First-principles data

WCl₄ (C2/m); B3LYP; theoretical minimum vertical gap between the valence and conduction bands 1.86 eV
chalcopyrite CuInSe2 (I-42d), on the r2SCAN structure; hybrid DFT (HSE06); theoretical minimum vertical gap between the valence and conduction bands 0.75 eV; vs experiment: band gap = 1.02 eV (chalcopyrite)
TbInO₃ (P6₃cm), on the r2SCAN structure; hybrid DFT (HSE06) (remark: 4f levels left out); theoretical minimum vertical gap between the valence and conduction bands 3.77 eV
cubic ScF₃; PBE0; theoretical minimum vertical gap between the valence and conduction bands 10.09 eV
alpha-BaZn₂As₂ (Pnma), on the r2SCAN structure; B3LYP; theoretical minimum vertical gap between the valence and conduction bands 1.29 eV
Ba₃Er₂P₄S₁₆ (Pbcn); r2SCANh (remark: 4f levels left out); theoretical minimum vertical gap between the valence and conduction bands 3.42 eV
CuSiO₃·H₂O (R3̄); DFT (r2SCAN); theoretical minimum vertical gap between the valence and conduction bands 1.84 eV; vs experiment: band gap = 3.8 eV (rhombohedral dioptase, hexahydrate, powder, 300 K, UV-VIS reflectance)
chalcopyrite AgInTe₂, on the r2SCAN+rVV10 structure; hybrid DFT (HSE06); theoretical minimum vertical gap between the valence and conduction bands 0.99 eV; vs experiment: smallest direct gap = 1.12 eV (300 K, absorption)
ZnAl2O4 spinel (Fd-3m); B3LYP; theoretical minimum vertical gap between the valence and conduction bands 6.21 eV
Cs₂Ag₂TiS₄ (P4₂/mcm); PBE0; theoretical minimum vertical gap between the valence and conduction bands 3.70 eV
pyrope (Mg₃Al₂Si₃O₁₂); r2SCAN0; theoretical minimum vertical gap between the valence and conduction bands 8.59 eV; vs experiment: band gap = 8.7 eV (pyrope, 300 K, normal-incidence specular reflectance)
HgIn2S4 (Fd-3m); B3LYP; theoretical minimum vertical gap between the valence and conduction bands 1.58 eV; vs experiment: smallest direct gap = 1.75 eV (optical reflection)
rhombohedral TiF₃; HSE06+D3; theoretical minimum vertical gap between the valence and conduction bands 2.87 eV
orthorhombic GeS (Pnma); PBE0; theoretical minimum vertical gap between the valence and conduction bands 2.36 eV; vs experiment: smallest direct gap = 1.6 eV (single crystal, room-temperature absorption)
IrSe2 (Pnma), on the r2SCAN structure; HISS; theoretical minimum vertical gap between the valence and conduction bands 1.14 eV
Ag₂WO₄ (Pnn2), on the r2SCAN structure; CAM-B3LYP; theoretical minimum vertical gap between the valence and conduction bands 6.03 eV; vs experiment: optical gap = 3.22 eV (at an unstated temperature, on a commercial sample)
K₃Ta₂AsS₁₁ (Cc); HSE06+D3; theoretical minimum vertical gap between the valence and conduction bands 2.83 eV; vs experiment: optical gap = 2.21 eV (powder, electronic absorption spectroscopy)
pyrochlore La2Hf2O7 (Fd-3m); r2SCAN0; theoretical minimum vertical gap between the valence and conduction bands 7.13 eV
RbPb₂Cl₅ (P2₁/c); r2SCAN+rVV10, corrected for spin-orbit coupling; theoretical minimum vertical gap between the valence and conduction bands 3.51 eV; vs experiment: band gap = 4.83 eV (monoclinic)
KAg2SbS3 (P-1); r2SCAN-L; theoretical minimum vertical gap between the valence and conduction bands 1.93 eV
SrBi₂O₆ (P3̄1m), on the r2SCAN structure; QSGW; theoretical minimum vertical gap between the valence and conduction bands 4.47 eV
jacobsite (MnFe₂O₄), on the r2SCAN+U structure; mTASK; theoretical minimum vertical gap between the valence and conduction bands 1.15 eV
vacancy-ordered double perovskite Rb2SnBr6 (Fm-3m); AM05; theoretical minimum vertical gap between the valence and conduction bands 1.44 eV
A-type Pr₂O₃, on the r2SCAN structure; CAM-B3LYP (remark: 4f levels left out); theoretical minimum vertical gap between the valence and conduction bands 8.75 eV